Formula; Space group; Case; experimental value; Functional; Result
ordered K0.5Na0.5LiSe; P4mm, No. 99; (001) biaxial strain, ε = +2%; -; DFT-PBE; "a 4.453 Å; lattice constant c 7.026 Å; density 2.788 g/cm^3; average distance from each atom to its closest neighbor 2.826 Å; shortest bond length from Na to its first coordination sphere 3.224 Å"
CoNi3Ge2Si2; Pm, No. 6; (001) biaxial strain, ε = -0.75%; -; DFT-PBE; "a 5.271 Å; b 3.290 Å; lattice constant c 5.880 Å; density 7.108 g/cm^3; average distance from each atom to its closest neighbor 2.308 Å; shortest bond length from Ge to its first coordination sphere 2.322 Å"
TaP; P-6m2, No. 187; under 10 GPa pressure; TaP (α) at ambient pressure: density 11.04 g/cm³ (X-ray); DFT-PBE; "a 3.254 Å; lattice constant c 3.312 Å; density 11.59 g/cm^3; average distance from each atom to its closest neighbor 2.504 Å; mean Ta-site bond distance (CN = 6) 2.504 Å"
SrEuAu2; Pnma, No. 62; -; -; PBE+U; "a 15.92 Å; b 4.803 Å; lattice constant c 6.184 Å"
LaBiAl2O6; R32; -; -; DFT (r2SCAN); "a 5.363 Å; lattice constant c 13.04 Å; density 7.638 g/cm^3; average distance from each atom to its closest neighbor 2.012 Å"
LiZnPS4; I-4, No. 82; -; a = 5.738, c = 8.914 Å (diffraction); DFT-PBEsol; "a 5.743 Å; lattice constant c 8.876 Å; density 2.627 g/cm^3; average distance from each atom to its closest neighbor 2.148 Å"
high-temperature clinoenstatite (MgSiO3); C2/c; +1.5% biaxial strain in the (001) plane; unstrained MgSiO3 (enstatite (orthorhombic), Pbca): density 3.18 g/cm³ (synthetic); DFT (r2SCAN); "a 10.22 Å; b 8.832 Å; lattice constant c 5.284 Å; density 3.047 g/cm^3; average distance from each atom to its closest neighbor 1.699 Å; shortest bond length from Mg to its first coordination sphere 2.021 Å"
CeNO4; Cmcm; -1.5% uniaxial strain along [100]; -; DFT-PBE; "a 5.206 Å; b 9.215 Å; lattice constant c 8.443 Å; density 3.577 g/cm^3; average distance from each atom to its closest neighbor 1.567 Å; shortest bond length from N to its first coordination sphere 1.294 Å"
In2AlP2As; P3m1; -; -; DFT-PBEsol; "a 4.103 Å; lattice constant c 10.09 Å; density 4.441 g/cm^3; average distance from each atom to its closest neighbor 2.490 Å"
Cs2MgF4; I4/mmm, No. 139; under 2 GPa pressure; -; DFT-PBEsol; "a 4.111 Å; lattice constant c 14.29 Å; density 5.034 g/cm^3; average distance from each atom to its closest neighbor 2.264 Å; mean Mg-site bond distance (CN = 6) 2.027 Å"
Pb2SbNbO6; Pmm2; -; -; rev-vdW-DF2; "a 3.967 Å; b 8.024 Å; lattice constant c 5.113 Å; density 7.398 g/cm^3; average distance from each atom to its closest neighbor 2.063 Å"
Sc5NiSb9; P4/n, No. 85; -; -; DFT-PBE; "a 8.904 Å; lattice constant c 8.968 Å"
Li2Pd3Ni3; Pbam, No. 55; -; -; DFT-PBE; "a 5.426 Å; b 13.91 Å; lattice constant c 2.685 Å"
ordered Ga0.375Al0.625N; P3m1, No. 156; 25% unlike-species pairs, P3m1 ordering; -; DFT-PBEsol; "a 3.138 Å; lattice constant c 20.26 Å; density 4.383 g/cm^3; average distance from each atom to its closest neighbor 1.907 Å"
SnGe3S4; Pm; -1% uniaxial strain along [100]; -; DFT-PBEsol; "a 3.864 Å; b 7.736 Å; lattice constant c 5.509 Å; density 4.689 g/cm^3; average distance from each atom to its closest neighbor 2.557 Å; shortest bond length from Ge to its first coordination sphere 2.495 Å"
MnBiSbTe4; -; two-dimensional (2D) nanosheet; -; DFT-PBE; "a 4.295 Å; average distance from each atom to its closest neighbor 2.973 Å; thickness d from the bottommost to the topmost atom 10.77 Å; shortest bond length from Bi to its first coordination sphere 3.043 Å; longest Bi–X distance (X = first-shell neighbor) 3.312 Å"